With PBE+D3(BJ), we obtain for SnPtS2Se2 (P2/m) (remark: doubtful: the gap is so narrow that the bands may be inverted) a reciprocal of the direction-averaged inverse hole effective mass of 0.278 m_e.
With LAK, we obtain for a neutral V_O center (next to 2 Si) in SnGeSi2O8 (Immm) (36 atoms per supercell, pure elements as reference) (remark: doubtful: it includes the strain energy of another functional's geometry) a defect formation enthalpy ΔH_f of 4.38 eV.
Calculations on the (110) surface of CsKS (F-43m) (5.5 Å film) with r2SCAN (remark: doubtful: it includes the strain energy of another functional's geometry) yield a surface energy per unit area of 0.17 J/m^2.
With r2SCAN, we obtain for FeMnSSe(11-20) (R3m) (film 5.2 angstroms in thickness) a vacuum work function of 4.32 eV.
Calculations on CaZn3O4 (Amm2) with r2SCAN yield a cell parameter a of 3.382 Å, a cell length b of 7.854 Å and a lattice parameter c of 8.256 Å.
Calculations on MgIn2S4 (Fd-3m) with PBEsol yield a volume per atom of 22.2 Å³ per atom. As measured, it has a volume of 21.80 Å³/atom (diffraction).
With PBEsol, we obtain for MgCd3S2Se2(010) (Cm) (film 10.5 angstroms in thickness) an ionization potential of 5.89 eV.
Calculations on the (010) surface of RhSi (P21/c) (4.6 Å film) with PBE yield a surface energy per unit area of 1.47 J/m^2.
Calculations on the (110) surface of Li2GaPTe (P4/mmm) (10.2 Å film) with r2SCAN (remark: doubtful: it includes the strain energy of another functional's geometry) yield a surface energy per unit area of 0.28 J/m^2.
Calculations on a (110) film of AlAs (about 14 Å thick) with PBEsol yield an ionization potential of 5.34 eV.
With PBEsol, we obtain for a neutral Cu_Al center in Cu2GaAlO4 (P-3m1) (-1.2% biaxial strain in the (0001) plane, 32-atom supercell) an avg. 1NN radial relaxation around the defect (+ outward, − inward) of 0.083 Å and a max. displacement of host atoms of 0.084 Å.
Calculations on HfTi2N3(10-10) (P-3m1) (film 10.6 angstroms in thickness) with AM05 yield a vacuum work function of 3.63 eV.
With r²SCAN+D3(BJ), we obtain for a sheet of Mg3ICl5 (P31m) (2-layer) a calculated E_g (direct) of 5.689 eV.
With PBEsol, we obtain for the (100) surface of YRh2Ge2 (I4/mmm) (4.1 Å film) a mean density of states in a window of roughly ±0.2 eV centred on E_F of 0.783 states/eV per atom.
Calculations on Cs2Pt3S2Se2(110) (Fmm2) (film 11.2 angstroms in thickness) with r2SCAN (remark: doubtful: it includes the strain energy of another functional's geometry) yield a surface energy per unit area of 0.84 J/m^2.
With HSE06@PBE, we obtain for a sheet of WSeTe (P6_3mc) (3-layer) (remark: doubtful: the step to a band edge, which was taken from another method's bands, may not hold here) a calculated E_g (direct) of 0.882 eV.
With vdW-DF-cx, we obtain for a neutral V_Mg center (site 1 of 3) in Mg3Zn4O7 (R3m) (42-atom simulation cell) a calculated maximum gap around the Fermi energy of 1.325 eV and a calculated E_gap (HOMO-LUMO) of 0.000 eV.
With PBEsol, we obtain for Pt substituting for Ni in B2 NiMn (Pm-3m) (25% Pt) a mean density of states in a window of roughly ±0.4 eV centred on E_F of 0.779 states/eV per atom, a spin polarization near E_F of -36.66 %, a net spin magnetic moment per cell of 17.17 μB and a largest atomic spin magnetic moment of 3.514 μB.
Calculations on the (11-20) surface of CdZnS2 (P3m1) (7.9 Å film) with PBE+D3 yield an electron affinity (EA) of 3.89 eV.
With r2SCAN, we obtain for PtCu5 (C2/m) a minimum distance between any two atoms of 2.480 Å.
With PBEsol, we obtain for Ti2GeSi3(001) (P2/c) (film 8.6 angstroms in thickness) a vacuum work function of 3.92 eV.
With PBE, we obtain for SrHfZn2Cd2Sb4 (P2/m) a mean density of states in a window of roughly ±0.4 eV centred on E_F of 0.372 states/eV per atom.
Calculations on wurtzite mercury telluride(10-10) (film 15.9 angstroms in thickness) with HSE06 yield an ionization potential of 5.28 eV. When HgTe (F-43m) is measured, the ionisation energy is 5.5 eV (photoelectric threshold).
With HSE06@PBE, we obtain for InGaAl2O6 (R3) a calculated maximum gap around the Fermi energy of 4.614 eV and a calculated E_gap (HOMO-LUMO) of 4.614 eV.
With PBE+D3(BJ), we obtain for BAl2P2As(100) (Imm2) (film 7.3 angstroms in thickness) an electron affinity (EA) of 4.57 eV.
With MACE-MPA-0 (machine-learned potential), we obtain for a neutral C interstitial in SnGe (Fmmm) (under +3% of biaxial strain in the (001) plane, 36-atom cell, Sn-rich) a defect formation enthalpy ΔH_f of 2.06 eV.
Calculations on beta-gallium nitride(110) (film 9.7 angstroms in thickness) with LDA yield an ionization potential of 6.01 eV. In the lab, GaN (P63mc) shows an ionisation energy of 7.5 eV (p-type; sum of electron affinity and band gap).
With PBE, we obtain for the (110) surface of LuReNiAl (F-43m) (8.9 Å film) a vacuum work function of 3.17 eV.
Calculations on the (010) surface of NbW (Cmme) (6.9 Å film) with WC yield a vacuum work function of 4.76 eV.
Calculations on HfNbS4 (P2/m) with PBE+D3(BJ) yield a bulk modulus of 46 GPa.
With r2SCAN, we obtain for SrCaGe(100) (Pnma) (film 8.2 angstroms in thickness) an electron affinity (EA) of 2.00 eV.
With PBE, we obtain for an As_Si center (site 3 of 4) in CoNi3Si8 (R-3m) (12.5% As doping) a cell parameter a of 3.844 Å, a lattice parameter c of 38.60 Å, an average distance from the dopant site to its 4 nearest neighbors of 2.442 Å and a ΔV/V (per-atom volumes) of 3.956 %.